Hf6CoBi2 (space group P-62m, No. 189), (0001)-plane biaxial strain: +1.5% / PBE / unit-cell parameter a 7.982 Å / lattice parameter c 3.586 Å / crystal density 12.99 g/cm3 / mean NN distance 2.850 Å / shortest Hf nearest-neighbour distance 2.593 Å / longest Hf bond length in the first coordination shell 3.586 Å [observed: unstrained Hf6CoBi2 (P-62m): a = 7.778, c = 3.626 Å (polycrystal, powder XRD)]
Pb2Hg2S3Se (space group P3m1, No. 156), at a pressure of 4.5 GPa / PBEsol / unit-cell parameter a 4.089 Å / lattice parameter c 15.34 Å / crystal density 7.405 g/cm3 / mean NN distance 2.593 Å / shortest Se nearest-neighbour distance 2.581 Å / longest Se bond length in the first coordination shell 2.581 Å
A15 Mo3Ga, at a pressure of 3 GPa / PBE / unit-cell parameter a 4.943 Å / crystal density 9.832 g/cm3 / mean NN distance 2.545 Å / shortest Ga nearest-neighbour distance 2.763 Å / longest Ga bond length in the first coordination shell 2.763 Å / (V − V_0)/V_0 -1.279 % [observed: Mo3Ga (β-W type, Pm-3n) at ambient pressure: a = 4.943 Å]
HfTiO4 (space group Cm, No. 8) / r²SCAN / unit-cell parameter a 12.77 Å / b lattice parameter 3.866 Å / lattice parameter c 6.761 Å / crystal density 6.050 g/cm3 / mean NN distance 1.907 Å / cell angle beta (conventional cell) 107.2 deg [observed: HfTiO4 (Pbcn): density 7.21 g/cm³]
Na2YSe2F (space group Cmmm, No. 65) / PBEsol / unit-cell parameter a 7.554 Å / b lattice parameter 8.528 Å / lattice parameter c 4.398 Å / crystal density 3.655 g/cm3 / mean NN distance 2.564 Å
InGa2AlSb4 (space group Pmm2, No. 25), (001)-plane biaxial strain: -0.8% / r²SCAN / unit-cell parameter a 4.381 Å / b lattice parameter 4.384 Å / lattice parameter c 12.60 Å / crystal density 5.274 g/cm3 / mean NN distance 2.681 Å / shortest Ga nearest-neighbour distance 2.660 Å
HfZr2TiO8 (space group P2/m, No. 10), (001)-plane biaxial strain: +2% / r²SCAN / unit-cell parameter a 4.880 Å / b lattice parameter 3.249 Å / lattice parameter c 9.342 Å / crystal density 6.019 g/cm3 / mean NN distance 2.049 Å / shortest Hf nearest-neighbour distance 2.094 Å
GeBiSb3Te7 (space group P3m1, No. 156) / r2SCAN+rVV10 / unit-cell parameter a 4.296 Å / lattice parameter c 24.18 Å / crystal density 6.615 g/cm3 / mean NN distance 3.021 Å / shortest Sb nearest-neighbour distance 3.002 Å / longest Sb bond length in the first coordination shell 3.183 Å
Pb2TiSnO6 (space group P4/mmm, No. 123), at a pressure of 4 GPa / PBEsol / unit-cell parameter a 5.605 Å / lattice parameter c 3.985 Å / crystal density 8.978 g/cm3 / mean NN distance 2.124 Å / shortest O nearest-neighbour distance 1.931 Å / longest O bond length in the first coordination shell 2.033 Å
HfZrO4 (space group Pc, No. 7) / PBEsol / unit-cell parameter a 5.105 Å / b lattice parameter 5.186 Å / lattice parameter c 5.270 Å / crystal density 8.057 g/cm3 / mean NN distance 2.074 Å / cell angle beta (conventional cell) 99.59 deg
Co3Zn2 (space group R-3m), spins ferromagnetic / PBE / unit-cell parameter a 2.578 Å / lattice parameter c 31.26 Å / crystal density 8.517 g/cm3 / mean NN distance 2.511 Å
CrSb (space group P6_3/mmc, No. 194), at a pressure of 10 GPa / PBEsol / unit-cell parameter a 3.836 Å / lattice parameter c 5.571 Å / crystal density 8.129 g/cm3 / mean NN distance 2.616 Å / shortest Cr nearest-neighbor distance 2.616 Å [observed: CrSb (NiAs type, P63/mmc) at ambient pressure: a = 4.11, c = 5.47 Å (composition may deviate from nominal); CrSb (hexagonal, P63/mmc) at ambient pressure: density 7.11 g/cm³ (298 K)]
NbW2MoS8 (space group P3m1), at 4 GPa / PBE+D3(BJ) / unit-cell parameter a 3.152 Å / lattice parameter c 23.18 Å / crystal density 6.768 g/cm3 / mean NN distance 2.405 Å / shortest W nearest-neighbour distance 2.400 Å / longest W bond length in the first coordination shell 2.401 Å
Ba2ZrTiO6 (space group P4/mmm, No. 123) / PBE / unit-cell parameter a 5.823 Å / lattice parameter c 4.154 Å / crystal density 6.009 g/cm3 / mean NN distance 2.203 Å / shortest O nearest-neighbour distance 1.995 Å / longest O bond length in the first coordination shell 2.122 Å
RuCo2NiSi4 (space group R-3m, No. 166) / PBE / unit-cell parameter a 4.005 Å / lattice parameter c 19.75 Å / crystal density 7.081 g/cm3 / mean NN distance 2.420 Å / shortest Si nearest-neighbour distance 2.391 Å / longest Si bond length in the first coordination shell 2.931 Å
K2TeOF4 (space group Cmcm, No. 63) / r²SCAN / unit-cell parameter a 6.247 Å / b lattice parameter 13.40 Å / lattice parameter c 6.624 Å / crystal density 3.568 g/cm3 / mean NN distance 2.169 Å [observed: a = 6.3, b = 13.989, c = 6.517 Å (diffraction, on the paper's own axes)]
Zr2SnPtS8 (space group C2/m, No. 12) / PBE / unit-cell parameter a 12.65 Å / b lattice parameter 7.162 Å / lattice parameter c 7.498 Å / crystal density 4.479 g/cm3 / mean NN distance 2.483 Å
TaNbC2 (space group P-6, No. 174), +1.5% [0001] uniaxial strain / PBE / unit-cell parameter a 5.268 Å / lattice parameter c 6.112 Å / crystal density 10.10 g/cm3 / mean NN distance 2.172 Å / shortest Ta nearest-neighbour distance 2.150 Å / longest Ta bond length in the first coordination shell 2.210 Å
GeSi3C6 (space group Cm) / PBE / unit-cell parameter a 16.90 Å / b lattice parameter 2.822 Å / lattice parameter c 4.276 Å / crystal density 3.847 g/cm3 / mean NN distance 1.720 Å / cell angle beta (conventional cell) 104.2 deg
stannite-type Cu2CdSnSe4 / PBE / unit-cell parameter a 5.908 Å / lattice parameter c 11.59 Å / crystal density 5.534 g/cm3 / mean NN distance 2.493 Å / shortest Cu nearest-neighbour distance 2.439 Å / longest Cu bond length in the first coordination shell 2.439 Å [observed: a = 5.834 Å (tetragonal), density 5.76 g/cm³ (tetragonal)]
Cd4SSeTe2 (space group Pm, No. 6) / PBEsol / unit-cell parameter a 7.208 Å / b lattice parameter 4.401 Å / lattice parameter c 7.620 Å / crystal density 5.605 g/cm3 / mean NN distance 2.628 Å / cell angle beta (conventional cell) 90.02 deg
tetragonal PbTiO3 / PBE / unit-cell parameter a 3.840 Å / lattice parameter c 4.774 Å / crystal density 7.148 g/cm3 / mean NN distance 1.990 Å / shortest O nearest-neighbour distance 1.742 Å / longest O bond length in the first coordination shell 1.992 Å [observed: a = 3.902, c = 4.156 Å (tetragonal perovskite, single crystal, 298 K, neutron diffraction), density 7.95 g/cm³ (tetragonal, single crystal, 293 K)]
ScGaZnO4 (space group R3m, No. 160), -4.5% [11-20] uniaxial strain / PBE / unit-cell parameter a 3.319 Å / lattice parameter c 26.18 Å / crystal density 5.032 g/cm3 / mean NN distance 1.980 Å / shortest Zn nearest-neighbour distance 1.978 Å / longest Zn bond length in the first coordination shell 2.005 Å
Zr3Mo2AlN6 (space group P3m1, No. 156), +1.5% [0001] uniaxial strain / PBEsol / unit-cell parameter a 2.953 Å / lattice parameter c 17.13 Å / crystal density 7.402 g/cm3 / mean NN distance 2.186 Å / shortest N nearest-neighbour distance 2.030 Å / longest N bond length in the first coordination shell 2.314 Å